{"compound": "orthorhombic LiInS2", "measured": "a = 6.874, b = 8.033, c = 6.462 Å (orthorhombic wurtzite-type (beta-NaFeO2 type), Pna21 setting, X-ray diffraction, on the paper's own axes)", "method": "r2SCANh", "a-axis length [Å]": 6.924, "lattice parameter b [Å]": 8.088, "unit-cell edge length c [Å]": 6.516}
{"compound": "pyrochlore Cd2Re2O7", "method": "r2SCAN+D3", "remark": "in its own antiferromagnetic order", "net magnetization [μB/atom]": 0.00}
{"compound": "orthorhombic SrMgSnSe4", "space_group": "Fdd2", "measured": "volume 28.47 Å³/atom (293 K, diffraction)", "method": "r2SCAN+rVV10", "atomic volume [Å3/atom]": 28.6}
{"compound": "cubic BeTe", "space_group": "F-43m", "system": "structure from r2SCAN relaxation", "measured": "band gap 2.8 eV (indirect)", "method": "HSE06, changed by as much as spin-orbit coupling changes the semilocal one", "calculated bandgap energy [eV]": 2.41}
{"compound": "fluorite-type PrH2", "measured": "volume 13.80 Å³/atom (diffraction)", "method": "B3LYP", "atomic volume [Å3/atom]": 14.7}
{"compound": "rock-salt YbAs", "measured": "volume 23.12 Å³/atom (diffraction)", "method": "PBE+D3", "atomic volume [Å3/atom]": 23.3}
{"compound": "monoclinic BiCdO2Cl", "space_group": "P21/m", "method": "r2SCAN meta-GGA", "cohesion energy [eV per atom]": 3.42}
{"compound": "NaCl-type TbN", "measured": "formation enthalpy -350 kJ/mol (powder, 298 K, oxide melt solution calorimetry)", "method": "PBE+D3", "ΔH_f [eV per atom]": -1.77}
{"compound": "rhombohedral perovskite PrAlO3", "method": "optB88-vdW", "bulk modulus K [GPa]": 193}
{"compound": "Th3P4-type La3Te4", "measured": "volume 31.88 Å³/atom (diffraction)", "method": "vdW-DF-cx", "atomic volume [Å3/atom]": 31.2}
{"compound": "Mn5Si3O12 garnet", "method": "B3LYP", "ΔH_f [eV per atom]": -2.46}
{"compound": "tetragonal BaWO4", "system": "structure from r2SCAN relaxation", "method": "G₀W₀@HSE06", "calculated bandgap energy [eV]": 7.69}